formula & space group & system & method & remark & result & lab value \\
\hline
NiPtAl2 & P4/mmm & - & r2SCAN & - & energy of formation -0.82 eV per atom & - \\
CuZnI3Br & P1 & - & HSE06+D3(BJ) & - & energy of formation -0.65 eV per atom & - \\
Hg2Zn4S3Se3 & P3m1 & uniaxial [0001] strain of +2%, laterally clamped & DD-r²SCANH & - & calculated band gap 1.63 eV & - \\
Na4GaI3Cl2 & Cm & - & r2SCAN & doubtful & mean electron mass 0.90 electron masses & - \\
CsAgF2 & R-3m & - & DD-r²SCANH+SOC & - & calculated band gap 7.06 eV & - \\
ScAlGe & I4/mmm & - & PBEsol & - & volume 17.5 Å³ per atom & - \\
In5AlN6 & P31m & - & PBEsol & - & lowest optical phonon at the zone centre (negative if imaginary) 92.54 cm⁻¹; mean lattice thermal conductivity at 300 K 51.09 W/(m K); lattice thermal conductivity across the c axis at 300 K 48.74 W/(m K); lattice thermal conductivity along the c axis at 300 K 55.78 W/(m K); mean lattice thermal conductivity at 300 K with a single isotope of each element 51.41 W/(m K) & - \\
Ca2BiBr & R-3m & +2% strain applied along the [0001] axis & LDA & - & energy relative to the unstrained cell 1.156 meV/atom; uniaxial stress, positive in tension 0.619 GPa & - \\
Cd2AsBr & I-42d & - & PBEsol & - & energy of formation -0.37 eV per atom & - \\
NaBiW2O8 & I-4 & - & LDA & doubtful: it includes the strain energy of another functional's geometry & energy of formation -2.27 eV per atom & - \\
CeCo2P2 & I4/mmm & - & PBEsol & - & density 7.675 g/cm³; mean distance to the nearest neighbour 2.381 Å; lattice constant a 3.835 Å; lattice constant c 9.414 Å; mean distance from the Ce site to its 20 nearest neighbours 3.135 Å & a = 3.889, c = 9.533 Å (2 K, neutron powder diffraction) \\
NaLuS2 & R-3m & +1.5% biaxial strain parallel to (0001) & r2SCAN & - & strain normal to the (0001) plane -0.948 % & - \\
Ta2Ga & I4/mmm & - & LDA & - & density of states within about 0.2 eV of the Fermi level 0.811 states/eV per atom; mean Fermi velocity 3.177 10⁵ m/s & - \\
LiLaNBr & R3m & - & PET-OMAD-S+D3(BJ) (machine-learned potential) & without LO-TO splitting & top optical phonon 592 cm⁻¹ & - \\
YSc2InN4 & Cmmm & +0.5% biaxial strain parallel to (001) & HSE06 & - & calculated band gap 1.83 eV & - \\
Hf4Sn2Bi5Sb & Fmm2 & - & r2SCAN & - & mean distance from Bi to its 5 nearest neighbours 3.063 Å & - \\